PBEsol predicts that ordered InTe0.25S0.75 in Pm, monoclinic (remark: doubtful: it relaxed to a cell whose proportions differ from the given one's by over 8%) has a cell volume per atom of 25 Å³/atom.
HSE06 predicts that InAl3P2SbAs in Cm (-1% biaxial strain in the (100) plane) (remark: doubtful) has an average electron effective mass of 0.33 m₀.
HSE06 predicts that Nb3WPt8 in Immm, orthorhombic has a ΔEf of -0.7 eV atom⁻¹.
HSE06 predicts that SrMnIn3 in Pm-3m, cubic ([001] axis strained uniaxially by +1%) has a calculated band-gap energy of 0.0 eV.
HSE06 predicts that Rb2MgIBr3 in Immm, orthorhombic (external pressure of 1.5 GPa) has a cell parameter a of 5.244 angstrom, a lattice parameter b of 5.611 angstrom, a unit-cell edge length c of 16.78 angstrom, a crystal density of 3.779 g/cc, a ⟨dNN⟩ of 2.847 angstrom and a shortest I–neighbor distance in the first coordination shell of 2.805 angstrom.
PET-OMat-S (machine-learned potential) gives TaAu2Pd in Pmmn, orthorhombic a B0 of 188 GPa.
MACE-MPA-0 (machine-learned potential) predicts that MgCr5S8 in F-43m (remark: without LO-TO splitting) has a maximum zone-center phonon frequency (no LO-TO splitting) of 353 cm⁻¹.
PBEsol+U gives DyCo3B2 in P6/mmm, hexagonal (remark: doubtful) an average DOS within approximately ±0.2 eV of the Fermi level of 0.515 states/eV per atom.
MACE-MPA-0 (machine-learned potential) gives ZnInAlSeTe3 in P1 a B0 of 33 GPa.
vdW-DF-cx predicts that Sn2GeSe3 in C2/m, monoclinic (Immm-type ordering) has a calculated band-gap energy of 0.0 eV.
HSE06+D3 gives C16H8F6O6S2 in P-1 a calculated band-gap energy of 2.7 eV.
v2-sregTM predicts that CrNbO3 in R-3c, rhombohedral has a net magnetic moment μ of 1.0 μB/atom.
MACE-MPA-0 (machine-learned potential) predicts that Rb2H4AsPO8 in C2 has a B0 of 21 GPa.
BLYP gives VCo6Ge in P4/mmm, tetragonal ((001) plane strained biaxially by -1.5%) a net magnetic moment μ of 0.6 μB/atom.
HSE06 predicts that Pb2GeBr6 in R-3m has an average electron effective mass of 0.51 m₀.
MACE-MPA-0 (machine-learned potential) gives Ta4CO2N in P4/mmm, tetragonal (remark: doubtful: it relaxed to a cell whose proportions differ from the given one's by over 8%) a stiffness matrix element C44 of 54.51 GPa, a Poisson's ratio (Voigt–Reuss–Hill average) of 0.377, a longitudinal sound speed in the polycrystalline material of 5.725 km/s, a S-wave velocity of the polycrystalline material of 2.542 km/s and an elastic-constant Debye temperature TD of 380.8 K.
Measurements on unstrained PbS (Fm-3m) find a highest zone-centre phonon of 65.04 cm⁻¹ (300 K, zone-centre TO phonon). PBEsol predicts that galena (PbS) in Fm-3m (+1% biaxial strain in the (110) plane, other dimensions held) (remark: without LO-TO splitting) has a maximum zone-center phonon frequency (no LO-TO splitting) of 63 cm⁻¹.
PBEsol gives V9Nb2 in C2/m, monoclinic (external pressure of 9 GPa) a cell volume per atom of 13 Å³/atom.
PBEsol predicts that cubic trisilicon tetranitride (+1.6% uniaxial deformation along [110], cell otherwise fixed) has a hole conductivity effective mass (directional harmonic mean) of 0.751 m₀, a ΔE vs. the undeformed cell of 4.346 meV per atom and a uniaxial stress σ (positive in tension) of 10.63 GPa.
mBEEF predicts that Rh3Ni4 in C2/m, monoclinic (remark: doubtful: it includes the strain energy of another functional's geometry) has a ΔEf of 0.1 eV atom⁻¹.
rev-vdW-DF2 predicts that PtSnMoS6 in P3m1 (on the lattice of PtSnMoSe6) has an average DOS within approximately ±0.2 eV of the Fermi level of 0.352 states/eV per atom.
r2SCAN gives Sr2Ca2AsBiO in I4mm, tetragonal a cell volume per atom of 27 Å³/atom.
PBEsol predicts that CoIrAl2Cu2 in C2/m has an average of the 12 shortest interatomic distances from the Al site of 2.646 angstrom.
r2SCAN predicts that ScNiTiSi2 in C2/m has a calculated band-gap energy of 0.0 eV.
PET-MAD-S 1.6 (machine-learned potential) gives Fr4ZnP2 in R-3m, rhombohedral (remark: without LO-TO splitting) a maximum zone-center phonon frequency (no LO-TO splitting) of 408 cm⁻¹.
rVV10 predicts that SrPtCl6 in R-3m, rhombohedral has a cell volume per atom of 25 Å³/atom.
PBEsol predicts that Nb3C2 in P4/mbm has a cell volume per atom of 12 Å³/atom.
Experiment gives In0.75Ga0.25P (P63mc) a band gap of 1.6 eV (nanostructure, 10 K, photoluminescence assigned to band-to-band emission). GW (G0W0@PBE) gives ordered In0.75Ga0.25P in Amm2, orthorhombic ((001) plane strained biaxially by +2.25%) a calculated minimum direct band gap of 0.898 eV.
HSE06 gives ordered Cs0.5Na0.5Br in P4/nmm, tetragonal ((001) plane strained biaxially by +0.75%) an average electron effective mass of 0.37 m₀.
PET-OMat-S (machine-learned potential) predicts that TlRbLi2TeSe in Pm, monoclinic ((001) plane strained biaxially by -1.5%) has a ΔE vs. the undeformed cell of 1.424 meV per atom and an average in-plane normal stress (+ tensile, − compressive) of -0.551 GPa.
PBEsol predicts that IrPtGe2Si2 in R-3m, rhombohedral has a cell volume per atom of 17 Å³/atom.
MACE-MPA-0 (machine-learned potential) predicts that V2Cr2C3 in C2/m, monoclinic ((001) plane strained biaxially by +1.5%) has a ΔE vs. the undeformed cell of 7.039 meV per atom and an average in-plane normal stress (+ tensile, − compressive) of 7.705 GPa.